According to r2SCAN, SbSBr in P3m1 has a median optical excitation energy of 4.231 eV.
According to HSE06, Pb4GeSe5 in I4 has a theoretical direct gap Eg,dir of 0.998 eV. When Pb4GeSe5 (alloy, Fm-3m) is measured, the band gap is 0.35 eV (300 K).
According to mBEEF, HgCoS2 in R-3m has a cell volume per atom of 18.6 Å3/atom.
At the PBEsol+DMFT level, Mg2CrN3 in C2/c shows a largest paramagnetic-state d-shell local moment at long times of 1.022 Bohr magnetons, a maximum equal-time d-shell moment of 1.925 Bohr magnetons and a quasiparticle mass enhancement of 3.336.
According to vdW-DF-C09, Sr2BiSbO2S3 in P-1 (P-1 order with 80% unlike pairs) has a theoretical electronic band gap of 1.15 eV.
At the r2SCAN level, Rb2CuPo2 in Ibam shows a cell volume per atom of 40.4 Å3/atom.
According to LDA, Ga4B2As5Sb in P3m1 has a cell volume per atom of 20.1 Å3/atom.
According to r2SCAN+rVV10, XeF2 in I4/mmm (+1.5% uniaxial strain along [001], other dimensions held) has a harmonic average of the effective mass of holes over crystal directions of 1.931 m_e.